Calculated properties

When Cs3TlF6 (R-3) is calculated with r²SCAN, the volume is 23.6 Å^3/atom. Measurements on Cs3TlF6 (I4/mmm) find a volume of 22.22 Å³/atom (diffraction).
We ran LDA on CrRuP (Pnma) and found that its volume is 12.3 Å^3/atom.
When orthorhombic Cu3 O4 Ti1 (Pnnm) is calculated with r²SCAN, the volume is 11.7 Å^3/atom.
We ran r²SCAN on trigonal B2 Be2 Sc1 W1 (P3̄m1) and found that its volume is 10.2 Å^3/atom.
When monoclinic Al1 C2 Li1 N4 (C2/m) is calculated with PBEsol, the volume is 9.7 Å^3/atom.
When monoclinic Cr4 Cu1 S8 V1 (Cm) is calculated with r²SCAN, the volume is 17.0 Å^3/atom.
When cubic Br3 Cr1 (Pm3̄m) is calculated with r²SCAN+U, the volume is 32.4 Å^3/atom. In the lab, Br3 Cr1 (R-3) shows a volume of 25.74 Å³/atom (diffraction).
When hexagonal Si5 Y3 (P6̄2m) is calculated with r²SCAN, the volume is 19.9 Å^3/atom.
When tetragonal Lu1 O4 Ta1 (I4₁/a) is calculated with HSE06+D3, the volume is 11.6 Å^3/atom. When Lu1 O4 Ta1 (P2/c) is measured, the volume is 11.92 Å³/atom (diffraction).
We ran r²SCAN on orthorhombic Bi2 Cd1 Hg1 (P2₁2₁2₁) and found that its volume is 32.5 Å^3/atom.
We ran r²SCAN on HfIr (I-43m) and found that its volume is 17.6 Å^3/atom.
We ran r²SCAN on BaSe3 (P-421m) and found that its volume is 29.0 Å^3/atom. Experiment gives it a volume of 28.15 Å³/atom (diffraction).
When rhombohedral Al2 B1 F3 O3 (R32) is calculated with HSE06, the volume is 9.5 Å^3/atom.
When monoclinic Cr2 Cu1 O7 (C2) is calculated with r²SCAN+U, the volume is 13.3 Å^3/atom.
When tetragonal K2 Mg1 Se4 Sn1 (I4̄2m) is calculated with PBE, the volume is 29.4 Å^3/atom.
When rhombohedral Bi2 Ge3 Te6 (R3̄m) is calculated with r²SCAN+rVV10, the volume is 30.2 Å^3/atom. Experiment gives Bi2 Ge3 Te6 (R3m) a volume of 28.37 Å³/atom (diffraction).
When triclinic Cl3 N3 Ti1 (P1̄) is calculated with r²SCAN+rVV10, the volume is 19.7 Å^3/atom.
When rhombohedral F3 H3 Mg1 O10 S3 (R3) is calculated with r²SCAN+rVV10, the volume is 13.2 Å^3/atom.
When monoclinic C3 Cr2 Gd2 (C2/m) is calculated with r²SCAN, the volume is 13.8 Å^3/atom.
We ran PBE on Zr3Si6C6N4 (P-3m1) and found that its volume is 11.1 Å^3/atom.
When monoclinic Co1 Mn1 Rb2 S4 (C2) is calculated with r²SCAN, the volume is 26.6 Å^3/atom.
When ScZrPd (I4mm) is calculated with r²SCAN, the volume is 19.9 Å^3/atom.
When tetragonal Fe2 Rh1 Si1 (P4/nmm) is calculated with r²SCAN, the volume is 11.9 Å^3/atom.
We ran r²SCAN on tetragonal K1 Na1 O12 W4 (P4/mmm) and found that its volume is 12.6 Å^3/atom.
We ran r²SCAN on cubic Ru1 S1 Se1 (P2₁3) and found that its volume is 16.3 Å^3/atom.
We ran r²SCAN+rVV10 on Hg2Au4SeS3 (P21) and found that its volume is 22.9 Å^3/atom.
When tetragonal Al1 Au1 Mn1 (I4mm) is calculated with r²SCAN, the volume is 15.5 Å^3/atom.
When LiCrVO3 (C2/m) is calculated with PBE+U, the volume is 9.5 Å^3/atom.
We ran r²SCAN+rVV10 on Cd3In2S6 (P3m1) and found that its volume is 24.4 Å^3/atom.
We ran r²SCAN+rVV10 on Li3La3Sb4 (I-43d) and found that its volume is 25.1 Å^3/atom.
When tetragonal Pr3 Sb3 Zr2 (P4/mmm) is calculated with r²SCAN+rVV10, the volume is 29.1 Å^3/atom.
We ran HSE06 on clinopyroxene CaMgSi₂O₆ and found that its volume is 11.1 Å^3/atom. In the lab, it shows a volume of 10.97 Å³/atom (diffraction).